Calculated properties

compound & symmetry & system & functional & remark & result & observed \\
\hline
CuPd & P-6m2 & - & RPA@r²SCAN & - & formation enthalpy -0.1 eV per atom & CuPd (Pm-3m): formation enthalpy -25.3 kJ/mol \\
Y2PtAg & Fm-3m & - & PBEsol & doubtful: two programs disagree under PBEsol & electron-phonon coupling strength λ 0.469 & - \\
Cd4HgZnSe6 & P3m1 & - & r²SCAN+SOC & - & electron band mass 0.07 mₑ & - \\
cesium aluminum telluride CsAlTe2 & I4/mcm, #140 & - & r2SCAN & without LO-TO splitting & maximum zone-center phonon frequency (no LO-TO splitting) 341 cm-1 & - \\
intermetallic ScHfMo4 & F-43m, #216 & - & TM & - & volume 18 Å^3/atom & - \\
Li6Cl2I3Br & P1, #1 & - & r2SCAN & - & average distance from Br to its 4 nearest neighbors 2.558 angstrom & - \\
ordered Sc0.25Ga0.25Al0.5N & R3m, #160 & +0.75% biaxial strain in the (0001) plane & LDA & - & theoretical minimum vertical band gap 2.866 eV & - \\
SrCaAl2Si2O8F2 & C2 & - & mBEEF & - & reciprocal of the direction-averaged inverse hole effective mass 3.236 mₑ & - \\
barium cadmium telluride Ba4CdTe5 & I4/mmm, #139 & - & PBEsol & - & formation enthalpy -1.4 eV per atom & - \\
intermetallic Ca3Ag2Al & Cmmm, #65 & - & r2SCAN & - & DOS near EF (about ±0.2 eV) 0.535 states/eV per atom; direction-averaged Drude plasma frequency 4.303 eV; direction-averaged resistivity scaling figure of merit (ρ0λ) 18.11 10⁻¹⁶ Ω m² & - \\
Cd3ZnO4 & Pm & +1.8% shear strain between [001] and [010] & HSE06 & - & theoretical bandgap energy 1.1 eV & unstrained Cd3ZnO4 (alloy, Fm-3m): optical gap 2.8 eV \\
intermetallic La3Ag2Al & P-3m1, #164 & - & PBEsol & - & DOS near EF (about ±0.2 eV) 1.016 states/eV per atom; G_VRH 12.52 GPa; aggregate Young's modulus Y (VRH) 34.92 GPa; stiffness matrix element C11 78.53 GPa; stiffness matrix element C12 51.37 GPa; stiffness matrix element C13 35.41 GPa & - \\
potassium palladium selenide K2PdSe2 & Immm, #71 & - & PBEsol & - & lowest optical phonon frequency at Γ (imaginary shown as negative) 64.41 cm-1 & - \\
strontium yttrium oxide Sr3Y2O6 & I4/mmm, #139 & - & TASK & - & theoretical minimum vertical band gap 5.021 eV & - \\
Ta2WCo & Fm-3m & - & AM05 & - & magnetization M 0.2 Bohr magnetons per atom & - \\
ErPdSb & F-43m & - & HSE06 & doubtful & theoretical bandgap energy 0.3 eV & band gap 0.28 eV (polycrystal, Arrhenius slope of high-temperature resistivity) \\